Computed values

Crystal; Space group; Case; Theory; Remark; Result; experimental value
Ag2SiS3; P2_1/c, monoclinic; +2% uniaxial deformation along [010]; hybrid DFT (HSE06); -; computed direct band gap 2.711 eV; -
SrAg2SnS3Se; P1, triclinic; -1.5% uniaxial deformation along [010]; hybrid DFT (HSE06); -; computed band gap 1.1 eV; -
RuPtRhAl; F-43m; on the lattice of RuPtNiAl; WC; doubtful: the average over energy may be far from the value at the Fermi level itself, and can even change the other way; density of states within about 0.2 eV of the Fermi energy 1.343 states/eV per atom; -
Zn3CdPb4As6Sb2; P1, triclinic; -; DFT (r2SCAN); -; volume 29 Å³/atom; -
C4F12O5Sb2; C2/c, monoclinic; pressurized to 3 GPa; HSE06+D3(BJ); -; computed band gap 6.2 eV; -
WOF4; C2/c; -; rVV10; -; "G_VRH 6.19 GPa; aggregate Young's modulus Y (VRH) 16.19 GPa; isotropic Poisson ratio (VRH) 0.308"; -
Y2HfO5; Cmcm, orthorhombic; -; DFT (r2SCAN); -; hole effective mass mh* harmonically averaged over directions 1.682 m0; -
Mg4GaSn5; P4/mmm; -; MS-PBEl; -; density of states within about 0.2 eV of the Fermi energy 0.417 states/eV per atom; -
MnNi5Ga4; P4/mmm, tetragonal; -; AM05; -; net magnetic moment μ 0.4 μ_B/atom; -
TiN; P6_3/mmc, hexagonal; -; DFT (r2SCAN); -; "density of states within about 0.4 eV of the Fermi energy 0.433 states/eV per atom; E − E(WC-type) -110.4 meV atom⁻¹"; -
M-type GdTaO4; C2/c; -; hybrid DFT (HSE06); -; computed band gap 5.6 eV; -
YGa; Cmcm, orthorhombic; -1% uniaxial deformation along [100]; HSE12s; -; volume 24 Å³/atom; unstrained YGa (Cmcm): volume = 23.79 Å³/atom (diffraction)